First-principles data

crystal & symmetry & system & functional & remark & result & measured \\
\hline
Sc$_{3}$GaN$_{2}$ & P6$_{3}$/mmc & - & r²SCAN+rVV10 & - & ρ 4.55 g/cm3; ΔE vs. competing phases 41 meV per atom; cohesion energy 5.91 eV atom⁻¹; DOS(E$_{F}$) 0.32 per eV per atom & - \\
CoO2 & P42/mnm & - & r2SCAN & - & maximum local magnetic moment 0.55 Bohr magnetons; μ$_{0M}$ 0.46 T; absolute value of the spin polarization at E$_{F}$ 98 %; energy of the lowest non-ferromagnetic order relative to the ferromagnetic state 66 meV per magnetic atom & - \\
LiNd$_{2}$Ni$_{11}$Ge$_{8}$ & Amm2 & NSP calculation & r2SCAN & - & ρ 8.26 g/cm3; DOS(E$_{F}$) 0.575 per eV per atom & - \\
ZnZrN$_{2}$ & I4$_{1}$/amd & - & r²SCAN+rVV10 & - & G 91 GPa; Young's modulus E 236 GPa & - \\
Sr2CoTeO6 & P21/c & - & r²SCAN+U & - & mean atomic volume 12.6 A^3/atom & - \\
Y$_{16}$Al$_{15}$RhO$_{48}$ & P$\bar{1}$ & - & r²SCAN0 & - & ρ 5.55 g/cm3; ΔE vs. competing phases 4 meV per atom & - \\
Y$_{2}$Ru$_{2}$Al & Immm & - & r2SCAN & - & mean atomic volume 20.0 A^3/atom & - \\
ZrGe$_{2}$ & Cmcm & - & r²SCAN, with the LDA for the positron & - & bulk positron lifetime 154 ps & - \\
Ti$_{2}$ZnN MAX phase & - & - & r²SCAN, harmonic & - & lowest zone-center optical phonon frequency from r2SCAN (imaginary modes shown as negative) 85 1/cm; r2SCAN maximum zone-center phonon frequency without the nonanalytic correction 612 1/cm; lowest r2SCAN vibrational frequency among modes that double the unit cell (negative for an imaginary mode) 49 1/cm; phonon ω$_{min}$ (r2SCAN, negative if imaginary, else 0) 0 1/cm; ω$_{max}$ (r2SCAN) 624 1/cm; average phonon frequency ⟨ω⟩ calculated with r2SCAN 306 1/cm & - \\
Hf24Mo8C32O & Cm & no spin & r2SCAN & - & ΔH$_{f}$ -0.80 eV atom⁻¹ & - \\
monoclinic As$_{2}$Se$_{3}$ & - & Ge-on-As substitution & the study of a defect (r²SCAN+rVV10, along one configuration coordinate) & - & HR factor of the defect 27.0; width of the acceptor-related luminescence band at room temperature 0.38 eV & - \\
Mg$_{2}$SnSiP$_{4}$ & I$\bar{4}$ & - & r²SCAN+rVV10 & - & calculated E$_{gap}$ 1.90 eV & - \\
Hf$_{3}$Al$_{2}$ & P4$_{2}$/mnm & - & r2SCAN & - & ΔH$_{f}$ -0.38 eV atom⁻¹ & - \\
Sr$_{24}$Ca$_{7}$PtO$_{32}$ & Amm2 & - & PBE0 & - & mean atomic volume 16.4 A^3/atom & - \\
Nb$_{3}$Cr$_{3}$N(311) surface & Fd$\bar{3}$m & NSP calculation & PBEsol & - & γ$_{surf}$ 3.20 J/m² & - \\
YAg$_{2}$Zn$_{3}$(20$\bar{2}$1) surface & P6/mmm & - & r2SCAN & - & electron work function 3.84 eV & - \\
Ca$_{7}$ZnZr$_{8}$(BO$_{3}$)$_{16}$ & R$\bar{3}$ & - & PBE0 & - & mean atomic volume 11.2 A^3/atom & - \\
W$_{2}$CuAl$_{5}$ & P4/mmm & - & r²SCAN, from the Fermi surface & - & directionally averaged Drude plasma energy 2.06 eV & - \\
Pd$_{6}$Cu$_{7}$(0001) surface & P6$_{3}$/mmc & - & the study of adsorption in HSE06 (starting from r²SCAN's structures) & on one of two sides that nearly tie & adsorption energy E$_{ads}$ of H at the HSE06 level -0.36 eV; ΔE$_{ads}$(H) − ΔE$_{ads}$(CO) (HSE06) 1.04 eV & - \\
InSiS3 & P-31m & - & r2SCAN & - & ΔH$_{f}$ -0.73 eV atom⁻¹ & - \\
chalcopyrite CuGaS$_{2}$ & - & - & HSE06 & - & calculated minimum direct band gap 2.15 eV; calculated band gap including spin-orbit coupling 2.14 eV & band gap 2.4 eV, band gap 2.43 eV (chalcopyrite) \\
SmCuAl$_{3}$ & I4mm & - & r2SCAN & - & mean atomic volume 18.5 A^3/atom & - \\
Sr3CaO4 & Pm-3m & interstitial Ca & the study of a defect (r²SCAN, against HSE06's band edges, with one trapped carrier's self-interaction removed) & - & defect formation energy at mid-gap under the most favorable growth conditions 2.21 eV; interstitial formation energy at mid-gap (elemental reference) 1.72 eV & - \\
4Hb-TaSe2 & P63/mmc & - & optB88-vdW & - & ρ 8.42 g/cm3; ΔE vs. competing phases -64 meV per atom; DOS(E$_{F}$) 0.63 per eV per atom & TaSe2 (2H, P63/mmc): density 8.66 g/cm³ \\